- ReV [#221]: mBEEF atomic volume 13.5 Å³/atom
- ordered SrMgAuSi₁.₅Ge₀.₅ [#5]: DFT (r2SCAN) atomic volume 20.8 Å³/atom
- Li3SeF [Pm-3m]: PBEsol+D3 atomic volume 12.0 Å³/atom
- Mo₂Ni₆Ru₃W [#12], biaxially strained by -3.6% in the (001) plane: r2SCAN+SOC atomic volume 11.9 Å³/atom
- Ge₅Sb₃ [#221]: DFT (r2SCAN) atomic volume 23.0 Å³/atom
- O₆Sr₂VW [#225]: hybrid DFT (HSE06) (remark: not the ground state; doubtful) atomic volume 12.5 Å³/atom
- F₆KLaSn [#143]: hybrid DFT (HSE06) atomic volume 16.1 Å³/atom
- ordered Cd₀.₅Hg₀.₂₅Zn₀.₂₅S [#160], ε_[11̄00] = +3%, uniaxial: DFT (PBEsol) atomic volume 23.6 Å³/atom
- PdV₅ [#65]: MEAM (force field) (remark: doubtful: it relaxed to a cell whose proportions differ from the given one's by over 8%) atomic volume 14.1 Å³/atom
- Cu₄MgSc [#216], ε_[111] = -1%, uniaxial: SevenNet-l3i5 (machine-learned potential) atomic volume 14.6 Å³/atom
- α-dilithium oxide, ε_[110] = +1.6%, uniaxial: DFT-LDA atomic volume 7.7 Å³/atom; vs measured: unstrained Li2O (Fm-3m): volume 8.19 Å³/atom (diffraction)
- BaInPd [#187]: DFT (r2SCAN) atomic volume 30.4 Å³/atom
- CaRh3GaGe [P-6m2]: MS-PBEl atomic volume 17.1 Å³/atom
- AsI₆InRb₂ [#146], at 1 GPa: MACE-MPA-0+D3(BJ) (machine-learned potential) atomic volume 39.8 Å³/atom
- AuPd₅Ta₄ [#65]: DFT (PBEsol) atomic volume 15.8 Å³/atom
- C₂PSbZr₄ [#187]: r2SCAN-L atomic volume 16.9 Å³/atom
- CuIn₂PSe₂ [#119]: sX-LDA atomic volume 24.5 Å³/atom
- AgK₂Sb [#63]: DFT (r2SCAN) atomic volume 34.2 Å³/atom; vs measured: AgK2Sb (C2221): volume 33.97 Å³/atom (diffraction)
- Ba₂CuNiO₄ [#12]: DFT (r2SCAN) atomic volume 15.9 Å³/atom
- ordered SiSbTe₁.₅Se₁.₅ [#1]: r2SCAN+D3(BJ) atomic volume 29.5 Å³/atom
- BaCaO₆SrTe [#8]: DFT (PBEsol) atomic volume 14.3 Å³/atom
- C₂Fe₂La [#139]: DFT (r2SCAN) atomic volume 12.3 Å³/atom
- Al₅Co₄Si₃ [#215]: vdW-DF atomic volume 14.8 Å³/atom
- BaCdGaPd [#160], ε_[0001] = +2%, uniaxial: vdW-DF3-opt2 atomic volume 26.2 Å³/atom